DFT results

When trigonal V₂W₄C₃N₃ (P3m1, trigonal) is calculated with GGA-PBEsol, the compression modulus is 375 GPa.

We ran PET-OMAD-S+D3(BJ) (machine-learned potential) on trigonal Hf₂SnSSe₅ (P3m1, trigonal) and found that its compression modulus is 44 GPa.

We ran MACE-MPA-0 (machine-learned potential) on tetragonal Co₄Pt₅Cu (P4/mmm, tetragonal) and found that its compression modulus is 225 GPa.

We ran Stillinger-Weber (force field) on Hg2Zn2S3Se (R3m) and found that its compression modulus is 76 GPa.

When trigonal In₆As₅Sb (P3m1, trigonal) is calculated with r²SCAN, the compression modulus is 54 GPa.

When cubic K₃SeF (Pm3̄m, cubic) (at the lattice parameters of K₃TeF) is calculated with r²SCAN, the compression modulus is 17 GPa.

We ran PET-MAD-S 1.6 (machine-learned potential) on rhombohedral TlSbF₆ (R3̄m, rhombohedral) (relaxed from R3̄m) and found that its compression modulus is 20 GPa.

We ran SevenNet-0 (machine-learned potential) on rhombohedral InGa₄Al₂P₇ (R3m, rhombohedral) and found that its compression modulus is 73 GPa.

We ran MACE-MPA-0 (machine-learned potential) on TiCoCu (I4mm) and found that its compression modulus is 172 GPa.

When tetragonal Ru₂CoNiAl₄ (P4mm, tetragonal) is calculated with PET-OMat-S (machine-learned potential), the compression modulus is 176 GPa.

We ran HSE on rhombohedral MgSc₂O (R3̄m, rhombohedral) and found that its compression modulus is 82 GPa.

When tetragonal Sr₃Fe₂O₄F₂ (I4/mmm, tetragonal) is calculated with PET-OMat-S (machine-learned potential), the compression modulus is 81 GPa.

We ran r²SCAN on monoclinic Al₅GaNP₃As₂ (Pm, monoclinic) and found that its compression modulus is 92 GPa.

When MgScRhPt (F-43m) is calculated with HSE, the compression modulus is 143 GPa.

When Ag2LiSbTe4 (I-42m) is calculated with GGA-PBEsol, the compression modulus is 32 GPa.

We ran PET-OMat-S (machine-learned potential) on cubic CoCuP (F4̄3m, cubic) and found that its compression modulus is 162 GPa.

We ran SevenNet-0 (machine-learned potential) on tetragonal Sc₄PSe₃ (I4/mmm, tetragonal) (at the lattice parameters of Sc₄AsSe₃) and found that its compression modulus is 70 GPa.

When B1 ZrN is calculated with CHGNet 0.3.0 (machine-learned potential), the compression modulus is 220 GPa. As measured, it has a bulk modulus of 248 GPa.

We ran PET-OMat-S (machine-learned potential) on cubic TaP (Fm3̄m, cubic) and found that its compression modulus is 180 GPa. Experiment gives TaP (I41md) a bulk modulus of 225 GPa (synchrotron XRD in a diamond anvil cell).

We ran DFT-LDA on tetragonal TiCrIr₆ (P4/mmm, tetragonal) and found that its compression modulus is 361 GPa.

We ran GGA-PBEsol on tetragonal Sc₅Co₄In (P4/mmm, tetragonal) and found that its compression modulus is 109 GPa.

We ran HSE on cubic ordered Sn₀.₅Si₂.₅N₄ (F4̄3m, cubic) and found that its compression modulus is 298 GPa.

When cubic CrFe₄Rh (F4̄3m, cubic) is calculated with GGA-PBEsol (remark: doubtful), the compression modulus is 202 GPa.

We ran GGA-PBEsol on tetragonal Ti₅Ru₃ (P4/mmm, tetragonal) and found that its compression modulus is 192 GPa.